When rhombohedral FrRb₂Ag₃As₂ (R-3m, rhombohedral) (on the lattice of FrRb2Ag3P2) is calculated with DFT (PBEsol) (remark: without LO-TO splitting), the highest zone-center phonon frequency is 245 cm-1. When MgW4AlC2 (P-6m2) is calculated with HSE06 hybrid DFT, the formation energy is 0.1 eV/atom. We ran mBEEF on monoclinic Hf₃TaSe₆Te₂ (P2/m, monoclinic) (remark: doubtful: it includes the strain energy of another functional's geometry) and found that its formation energy is -1.1 eV/atom. When SrNiCuGa (R3m) is calculated with AM05, the formation energy is -0.3 eV/atom. We ran HSE06 hybrid DFT on tetragonal CaPbO₂S (P4mm, tetragonal) (remark: doubtful: it includes the strain energy of another functional's geometry) and found that its formation energy is -1.5 eV/atom. When orthorhombic ordered Be₂Zr₀.₅Ti₀.₅ (Immm, orthorhombic) (+0.5% biaxial strain in the (001) plane) is calculated with r2SCAN meta-GGA, the lattice constant a is 3.743 Å, the lattice constant b is 6.164 Å, the lattice constant c is 6.553 Å, the density is 3.847 g/cm³, the mean distance to the nearest neighbour is 2.309 Å and the shortest distance from Ti to its first shell of neighbours is 2.580 Å. When orthorhombic Ni₅Sn (Cmmm, orthorhombic) is calculated with r2SCAN meta-GGA, the lowest optical phonon at the zone centre (negative if imaginary) is 139.1 cm⁻¹. We ran r2SCAN meta-GGA on monoclinic Ba₄Mg₂BiAsSb₂ (Pm, monoclinic) and found that its mean electron effective mass is 0.44 m_e. We ran DFT-LDA on TiSi5C6 (P3m1) and found that its calculated band gap is 1.0 eV. We ran r2SCAN meta-GGA on La3LuSe4F4 (Imm2) (remark: doubtful) and found that its hole mass (harmonic mean over directions) is 1.132 m_e. When B1 InN (+6.75% shear strain between [110] and [001]) is calculated with HSE12+SOC, the calculated band gap is 1.3 eV. Measurements on unstrained InN (P63mc) find a band gap of 0.7 eV (approximate). We ran r2SCAN0+SOC on orthorhombic AsF₃ (Pna2₁, orthorhombic) (at 4.5 GPa) and found that its calculated band gap is 7.6 eV. When monoclinic OsRuSe₄ (P2₁/c, monoclinic) is calculated with DFT (PBEsol), the bulk modulus is 171 GPa. We ran HSE06 hybrid DFT on tetragonal K₂YbCl₄ (I4/mmm, tetragonal) and found that its calculated smallest direct gap is 2.519 eV. When tetragonal Sb₃O₄Br (P4/mmm, tetragonal) is calculated with MACE-MPA-0 (machine-learned potential) (remark: without LO-TO splitting), the highest zone-center phonon frequency is 490 cm-1. We ran DFT (PBEsol) on CoPt3 (Pm-3m) (+1.2% shear strain between [110] and [001]) and found that its density of states within about 0.2 eV of the Fermi level is 1.368 states/eV per atom, its mean Fermi velocity is 3.229 10⁵ m/s, its spin polarisation near the Fermi level is -38.93 %, its largest spin moment on one atom is 1.943 μB, its energy relative to the unstrained cell is 0.851 meV/atom and its shear stress is 1.614 GPa. Experiment gives unstrained CoPt3 (Pm-3m) an ordered moment of 1.64 μB (for Co, polarized neutron diffraction). When 1T-HfSe₂ (-3.6% biaxial strain in the (0001) plane) is calculated with DFT-LDA, the volume is 22 Å³/atom. When orthorhombic Al₄As₃Bi (Amm2, orthorhombic) is calculated with PET-OMAD-S (machine-learned potential), the lowest optical phonon at the zone centre (negative if imaginary) is 34.70 cm⁻¹. We ran rigid-ion Morse (force field) on CaZn5O6 (C222) and found that its lowest optical phonon at the zone centre (negative if imaginary) is 119.9 cm⁻¹. We ran DFT-LDA on tetragonal Ta₃Pd₂ (I4/mmm, tetragonal) and found that its density of states within about 0.2 eV of the Fermi level is 0.672 states/eV per atom. When monoclinic CsRbNa₂BrCl₃ (Cm, monoclinic) is calculated with PBEsol+D3(BJ), the volume is 29 Å³/atom. We ran HSEsol+SOC on W (Pm-3n) and found that its volume is 16 Å³/atom. When it is measured, the volume is 16.42 Å³/atom (diffraction). When SrNiAuCd (R3m) (on the lattice of SrNiAuZn) is calculated with r2SCAN meta-GGA, the density of states within about 0.2 eV of the Fermi level is 0.371 states/eV per atom and the mean Fermi velocity is 5.834 10⁵ m/s. We ran r2SCAN meta-GGA on Tl2HSBr (P21/m) (+2% uniaxial strain along [100]) and found that its volume is 27 Å³/atom.